Crystal & Symmetry & Case & Method & Remark & Result & expt. \\
\hline
In4AuNi7 & P-6m2 & at 8 GPa & LDA & - & computed band gap Eg 0.00 eV & - \\
ScTaO4 & Cmmm & - & PBEsol & doubtful & average electron effective mass 0.82 mₑ & - \\
tetragonal PTO & P4mm & - & PBEsol & without LO-TO splitting & highest-frequency Γ mode without LO–TO splitting 653 1/cm & highest zone-centre phonon 794 cm⁻¹ (tetragonal, single crystal, A1(LO3) mode, Raman) \\
GeSb2Se4 & R-3m & - & LDA & - & volume per atom 23.9 A^3/atom & - \\
Hf2Si2SO7 & Cm & - & PBEsol & doubtful: it includes the strain energy of another functional's geometry & formation energy -2.90 eV per atom & - \\
TaRuCoPt & P4mm & - & PBE & - & direction-averaged ρλ 9.649 10⁻¹⁶ Ω m²; bulk resistivity × MFP, basal plane 8.860 10⁻¹⁶ Ω m² & - \\
Zn4SeTe3 & I-42m & - & PBE & - & computed band gap Eg 1.15 eV & - \\
NbWCSi & R3m & - & PET-OMAD-S (machine-learned potential) & - & elastic tensor component C11 208.2 GPa; elastic tensor component C12 146.6 GPa; elastic tensor component C13 201.9 GPa; elastic tensor component C33 332.1 GPa; elastic tensor component C44 -39.39 GPa & - \\
Cd2STe & R-3m & - & PBE & - & density of states N(E) averaged over approximately EF ± 0.2 eV 0.261 states/eV per atom; average Fermi velocity 4.775 10⁵ m/s & - \\
AlBaGe & P-6m2 & +0.75% biaxial strain in the (0001) plane & PBEsol & without LO-TO splitting & highest-frequency Γ mode without LO–TO splitting 334 1/cm & - \\
Ti3HfSi4 & Pmc21 & - & PET-MAD-S 1.6 (machine-learned potential) & - & formation energy -0.80 eV per atom & - \\
germanium monosulfide & - & two-dimensional (2D) nanosheet & HSE06 & - & computed band gap Eg 2.41 eV & - \\
Ga5PAs4 & R3m & +1.5% biaxial strain in the (0001) plane & LDA & doubtful: the gap is so narrow that the bands may be inverted & average electron effective mass 0.02 mₑ & - \\
Hf3MoN4 & Pmn21 & +2.4% uniaxial strain along [001] & LAK & - & density of states N(E) averaged over approximately EF ± 0.4 eV 0.354 states/eV per atom & - \\
AlIn2PSb2 & C2/m & - & PET-MAD-S 1.6 (machine-learned potential) & - & volume per atom 25.9 A^3/atom & - \\
nickel(II) chloride & - & two-dimensional (2D) nanosheet, +2.4% biaxial strain in its plane & PBEsol & - & computed band gap Eg 1.02 eV & - \\
Zr3Si3N8 & R-3m & - & SevenNet-0 (machine-learned potential) & without LO-TO splitting & highest-frequency Γ mode without LO–TO splitting 875 1/cm & - \\
VAg3O3 & I-43m & - & PBE+U & - & volume per atom 21.1 A^3/atom & - \\
Sr3Hg & Fm-3m & - & PBE & - & density of states N(E) averaged over approximately EF ± 0.2 eV 0.933 states/eV per atom; average Fermi velocity 2.961 10⁵ m/s & - \\
Al3P2As & P3m1 & -1.6% biaxial strain in the (0001) plane & r2SCAN & - & computed band gap Eg 1.55 eV & - \\
CuW2 & Fm-3m & - & EAM (force field) & - & polycrystalline shear modulus in the Voigt-Reuss-Hill approximation 42.47 GPa; isotropic Young's modulus in the Voigt–Reuss–Hill (VRH) scheme 118.8 GPa; elastic tensor component C11 252.9 GPa; elastic tensor component C12 168.7 GPa; elastic tensor component C44 42.71 GPa; Poisson's ratio νH in the Hill approximation 0.399 & - \\
cadmium antimonide & Pbca & -2% biaxial strain in the (010) plane & PBE & - & volume per atom 29.6 A^3/atom & unstrained CdSb (Pbca): volume 28.46 Å³/atom (diffraction) \\
B4N2AsP & P1 & +2% uniaxial strain along [001], other dimensions held & PBEsol & - & mean NN distance 1.628 Å; shortest P nearest-neighbour distance 1.898 Å; largest P–ligand distance in the first coordination shell 2.019 Å & - \\
barium orthoplumbate & Pbam & on the lattice of Sr2PbO4 & LDA & - & computed band gap Eg 1.25 eV & unstrained Ba2PbO4 (I4/mmm): band gap 1.45 eV (powder, diffuse reflectance) \\